Calculated properties

DFT-r2SCAN predicts that MgZr2C (R3m) has a volume per atom of 19.1 Å³/atom.
DFT-r2SCAN predicts that the Mössbauer hyperfine parameters of 197Au in AuInO₂ (P6₃/mmc) has a QS(Au) of -3.01 mm/s, an Au-site Vzz of -28.4 ×10²¹ V/m² and a ηQ(Au) of 0.00.
r2SCAN with HSE06 band edges predicts that a Mo atom occupying an As lattice site in titanium pyroarsenate (C2/c) (remark: further charges may be stable) has an E(0/2-) - E_VBM of 3.80 eV, an E_CBM - E(0/2-) of 0.78 eV and an E_CBM - E(2-/3-) of 0.36 eV.
r2SCAN with spin–orbit coupling predicts that ZnRuTaO₆ (P4₂nm) has an orbital magnetic moment of ruthenium with spins along c of -0.014 Bohr magnetons and an orbital moment μL of Ru for spins parallel to the a axis of -0.021 Bohr magnetons.
r2SCAN+rVV10 predicts that LaAuBi₂ (I4/mmm) has an Au-site Vzz of -3.70 ×10²¹ V/m² and a ηQ(Au) of 0.00.
r2SCAN+rVV10 predicts that Ir(111) on a RuB₂(110) (ruthenium diboride structure) substrate has a contact angle θ of 56 °.
r2SCAN+rVV10 predicts that the Mössbauer hyperfine parameters of 197Au in C₁₁H₂₀AuClN₄O (P1̄) has a QS(Au) of -10.65 mm/s, an Au-site Vzz of -100 ×10²¹ V/m² and a ηQ(Au) of 0.12.
DFT-r2SCAN gives Mg₂IrZn₆ (P4₂/mnm) an Ir-site Vzz of -3.37 ×10²¹ V/m² and a ηQ(Ir) of 0.66.
DFT-HSE06 predicts that Cr3(PO4)4 (Cccm) has a calculated band gap of 0.60 eV.
GW (G₀W₀@r2SCAN) gives rhombohedral lanthanum oxide fluoride a calculated minimum direct band gap of 6.56 eV, a calculated SOC-corrected band gap of 6.56 eV and a calculated minimum vertical band gap in the presence of SOC of 6.56 eV.
HSE06 with spin–orbit coupling gives n-type carriers in Cd₅TeSe₄ (P3m1) a maximum power factor per unit relaxation time (PF/τ) for Seebeck magnitudes ≥ 100 μV/K at 900 K of 4.8 ×10¹⁰ W/(m K² s).
DFT-HSE06 gives Li on Be's site next to Li on Be's site in wurtzite BeO (P63mc) a binding energy (neutral defects, energy released on pairing) of 0.49 eV.
DFT-HSE06 gives BiMnO3 (C2/c) a calculated minimum direct band gap of 2.20 eV. As measured, it has a band gap of 0.9 eV (monoclinic distorted perovskite, powder, soft X-ray emission and absorption).
r2SCAN with spin–orbit coupling predicts that Li₂TlCrF₈ (Cmmm) has a magnetic anisotropy constant K of 0.037 MJ/m³ and a magnetic anisotropy ΔE of 0.032 meV per magnetic atom.
r2SCAN shifted to the HSE06 gap gives Sr2AgF6 (P-1) an Abbe number (νd) of 23.
r2SCAN+rVV10 predicts that the Mössbauer hyperfine parameters of 197Au in Y₈AuGe₃Te₄ (R3̄m) has a QS(Au) of -1.21 mm/s, an Au-site Vzz of -11.4 ×10²¹ V/m² and a ηQ(Au) of 0.00.
r2SCAN+rVV10 with HSE06 band edges gives interstitial H in α-TiNBr (Pmmn) (in the growth that favours it most) a defect formation energy at mid-gap of 0.18 eV.
HSE06 with spin–orbit coupling predicts that orthorhombic antiperovskite Ca₃SiO (Pnma) has an intrinsic c-axis thermopower at 300 K of -43 μV/K.
DFT-r2SCAN predicts that K₂SrPuF₈ (I4̄m2) has a calculated SOC-corrected band gap of 1.53 eV.
r2SCAN shifted to the HSE06 gap predicts that CrO(SeO4) (P-1) has an index of refraction at 589 nm of 1.54.
DFT-r2SCAN gives the 193Ir Mössbauer spectrum of RbLi6IrO6 (R-3m) a QS(Ir) of 4.45 mm/s, an Ir-site Vzz of 28.8 ×10²¹ V/m² and a ηQ(Ir) of 0.00.
DFT-r2SCAN gives SrIr₂In₅ (Immm) an Ir-site Vzz of 9.69 ×10²¹ V/m² and a ηQ(Ir) of 0.88.
r2SCAN with HSE06 band edges gives a Hf atom occupying a Sc lattice site in KSc₂F₇ (Cmmm) (remark: further charges may be stable) an E(1+/0) - E_VBM of 6.82 eV and an E_CBM - E(1+/0) of 1.52 eV.
r2SCAN+rVV10 with HSE06 band edges predicts that a HgI₂/GeBi₂Te₄ van der Waals heterostructure has a CBO (top layer relative to the bottom layer) of 0.904 eV.
DFT-r2SCAN gives the Mössbauer hyperfine parameters of 197Au in V₆AuGa (C2/m) a QS(Au) of 1.40 mm/s, an Au-site Vzz of 13.2 ×10²¹ V/m² and a ηQ(Au) of 0.04.
r2SCAN+rVV10 gives Ag₂Cl₁₃ (P1̄) a total magnetic moment per atom of 0.00 Bohr magnetons per atom.
DFT-r2SCAN predicts that Ta₆VOs (I4/mmm) has an Os-site Vzz of -1.86 ×10²¹ V/m² and a ηQ(Os) of 0.00.
r2SCAN with spin–orbit coupling predicts that V₄GaPN₂ (P6̄m2) has a magnetic anisotropy constant K of 0.023 MJ/m³ and a magnetic anisotropy ΔE of 0.0065 meV per magnetic atom.
DFT-r2SCAN gives SrZn₂WN₄ (I4̄2m) a one-dimensional r.m.s. amplitude of vibration of strontium atoms at 0 K of 0.041 Å, a one-dimensional r.m.s. amplitude of vibration of zinc atoms at 0 K of 0.043 Å, a one-dimensional r.m.s. amplitude of vibration of tungsten atoms at 0 K of 0.027 Å and a one-dimensional r.m.s. amplitude of vibration of nitrogen atoms at 0 K of 0.056 Å.
DFT-r2SCAN predicts that copper aluminium diselenide (R3m) has a vibrational contribution to the free energy at 200 K of 7 meV/atom.
r2SCAN+rVV10 predicts that NbSe3 (Cmcm) has a luminous transmittance of a 10 nm thick film of 49 %.
r2SCAN with spin–orbit coupling predicts that Ti₃WMn₂ (P4/mmm) has an orbital magnetic moment of manganese with spins along c of 0.005 Bohr magnetons and an orbital moment μL of Mn for spins parallel to the a axis of 0.004 Bohr magnetons.